We ran r²SCAN on Re2WC2 (space group P63/mmc, hexagonal) and found that its modulus of rigidity (G) is 284 GPa and its Young's modulus (Y) is 694 GPa.

We ran r²SCAN on Ti6CuGa (space group Pmm2) and found that its ΔEf is -0.12 eV/atom.

When Nb2Ti2La3Ba2O15 (space group P-3c1, trigonal) is calculated with r²SCAN, the ΔEf is -3.43 eV/atom.

When the (211) surface of cubic LaAlO3 (space group Pm-3m) is calculated with r²SCAN, the surface energy is 1.63 J/m^2.

When InNiPt2 (space group P4/mmm, tetragonal) is calculated with r²SCAN, the K0 is 199 GPa.

Experiment gives CrB2 (P6/mmm) a shear modulus of 175 GPa (single crystal, 300 K, rectangular parallelepiped resonance) and a Young's modulus of 540 GPa. We ran PBEsol on AlB2-type CrB2 (space group P6/mmm) and found that its modulus of rigidity (G) is 197 GPa and its Young's modulus (Y) is 477 GPa.

We ran r²SCAN+rVV10 on Au3YS3 (space group P2/c, monoclinic) and found that its E_hull (compound itself excluded from the hull) is 47 meV atom⁻¹.

When ZnFe6 (space group I4/mmm, tetragonal) is calculated with r²SCAN, the calculated band gap is 0.00 eV.

When tetragonal scheelite BiVO4 (space group I41/a) is calculated with GW (G0W0 from HSE06), the calculated band gap is 3.65 eV.

We ran r²SCAN+U+rVV10 on VMoF8 (space group P-1) and found that its ρ is 3.53 g/cm³ and its E_hull (compound itself excluded from the hull) is 8 meV atom⁻¹.

When WTa2O7 (space group P21/c, monoclinic) is calculated with r²SCAN+rVV10, the mean atomic volume is 11.7 Å3/atom.

We ran r²SCAN on CrIr2Ag (space group Pmma) and found that its ρ is 15.52 g/cm³, its E_hull (compound itself excluded from the hull) is 42 meV atom⁻¹, its cohesive energy is 5.30 eV/atom and its density of states at the Fermi energy is 0.67 per eV per atom.